{"compound": "cesium tin(IV) chloride", "space_group": "I4/mmm", "method": "MACE-MPA-0 (machine-learned potential)", "formation energy [eV per atom]": -1.66}
{"compound": "Au2CaHfSn4", "space_group": "P4/mmm", "method": "DFT (PBEsol)", "formation energy [eV per atom]": -0.39}
{"compound": "KLaO6Sn2", "space_group": "Fm-3m", "method": "DFT (PBE)", "remark": "doubtful: it includes the strain energy of another functional's geometry", "formation energy [eV per atom]": -1.98}
{"compound": "AgCl6CsKSc", "space_group": "P4/nmm", "method": "DFT (PBE)", "remark": "doubtful: it includes the strain energy of another functional's geometry", "formation energy [eV per atom]": -1.91}
{"compound": "iron diselenide", "space_group": "Pa-3", "measured": "FeSe2 (phase not stated): formation enthalpy = -108.7 kJ/mol (298.15 K, derived from measured decomposition enthalpy at 857 K, decomposition calorimetry)", "method": "PBE+D3(BJ)", "formation energy [eV per atom]": -0.43}
{"compound": "CNSi2", "space_group": "R-3m", "method": "PET-MAD-S 1.6 (machine-learned potential)", "formation energy [eV per atom]": 0.30}
{"compound": "yttrium niobate", "space_group": "P2/c", "system": "initial space group Pc", "method": "MACE-MPA-0 (machine-learned potential)", "formation energy [eV per atom]": -3.27}
{"compound": "AlCoRhTi", "space_group": "Pmmm", "method": "DFT (PBE)", "remark": "doubtful: it includes the strain energy of another functional's geometry", "formation energy [eV per atom]": -0.70}
{"compound": "ClMn2Sb", "space_group": "P4mm", "method": "MACE-MPA-0 (machine-learned potential)", "remark": "doubtful: it includes the strain energy of another functional's geometry", "formation energy [eV per atom]": 0.04}
{"compound": "Sc2In3GaN6", "space_group": "P4mm", "method": "DFT (PBEsol)", "remark": "doubtful: it includes the strain energy of another functional's geometry", "formation energy [eV per atom]": -0.76}
{"compound": "Ga2Al3As4Sb", "space_group": "R3m", "method": "PBEsol+D3", "remark": "doubtful: it includes the strain energy of another functional's geometry", "formation energy [eV per atom]": -0.31}
{"compound": "B2FePd", "space_group": "Pmc21", "method": "SevenNet-l3i5 (machine-learned potential)", "remark": "doubtful: it relaxed to a cell whose proportions differ from the given one's by over 8%", "formation energy [eV per atom]": -0.15}
{"compound": "BiCl12Cs4V", "space_group": "R-3m", "method": "DFT (PBE)", "formation energy [eV per atom]": -1.52}
{"compound": "BiFe2O6Ti", "space_group": "R3", "method": "DFT (r2SCAN)", "remark": "not the ground state; doubtful: it includes the strain energy of another functional's geometry", "formation energy [eV per atom]": -1.96}
{"compound": "Sc3InN4", "space_group": "R-3m", "method": "PET-MAD-S 1.6 (machine-learned potential)", "formation energy [eV per atom]": -1.65}
{"compound": "Pb4C3Ge", "space_group": "P3m1", "method": "vdW-DF-cx", "formation energy [eV per atom]": 1.30}
{"compound": "indium(III) phosphide", "space_group": "P-6m2", "measured": "InP (F-43m): formation enthalpy = -88.7 kJ/mol (298 K)", "method": "DFT (PBE)", "formation energy [eV per atom]": 0.18}
{"compound": "TiSnSe4", "space_group": "Cmmm", "method": "DFT (LDA)", "formation energy [eV per atom]": -0.56}
{"compound": "AlCs2H6Na", "space_group": "Fm-3m", "method": "DFT (PBE)", "formation energy [eV per atom]": -0.23}
{"compound": "F3LiMg", "space_group": "Pm-3m", "method": "DFT (r2SCAN)", "formation energy [eV per atom]": -3.01}
{"compound": "ordered In0.5Sc0.5N", "space_group": "Cm", "method": "DFT (PBE)", "remark": "doubtful: it includes the strain energy of another functional's geometry", "formation energy [eV per atom]": -0.77}
{"compound": "Ag2MgPb", "space_group": "P63/mmc", "method": "MACE-MPA-0 (machine-learned potential)", "formation energy [eV per atom]": 0.11}
{"compound": "Al2GaInO6", "space_group": "Cm", "method": "DFT (PBE)", "formation energy [eV per atom]": -2.22}
{"compound": "ordered Sn0.5Si0.5O2", "space_group": "I-4", "method": "DFT (PBE)", "formation energy [eV per atom]": -2.05}
{"compound": "FeNi", "space_group": "R-3m", "method": "MS2", "remark": "doubtful: it includes the strain energy of another functional's geometry", "formation energy [eV per atom]": 0.06}
{"compound": "AgCo3Nb2", "space_group": "R-3m", "method": "MACE-MPA-0 (machine-learned potential)", "formation energy [eV per atom]": 0.17}
{"compound": "BrPbS2Sb", "space_group": "C2/m", "method": "r2SCAN+rVV10", "formation energy [eV per atom]": -0.69}
{"compound": "PdSn4", "space_group": "Ccce", "measured": "formation enthalpy = -135 kJ/mol", "method": "DFT (PBEsol)", "formation energy [eV per atom]": -0.31}
{"compound": "TaAs", "space_group": "P63mc", "method": "MACE-MPA-0 (machine-learned potential)", "formation energy [eV per atom]": 0.10}
{"compound": "S2Se2SnTa", "system": "two-dimensional structure", "method": "DFT (r2SCAN)", "formation energy [eV per atom]": -0.55}
{"compound": "KP2Sb", "space_group": "Fd-3m", "method": "DFT (PBE)", "formation energy [eV per atom]": 0.55}
{"compound": "B5N8Sc3", "space_group": "P3m1", "method": "PET-MAD-S 1.6 (machine-learned potential)", "remark": "doubtful: it includes the strain energy of another functional's geometry", "formation energy [eV per atom]": -0.52}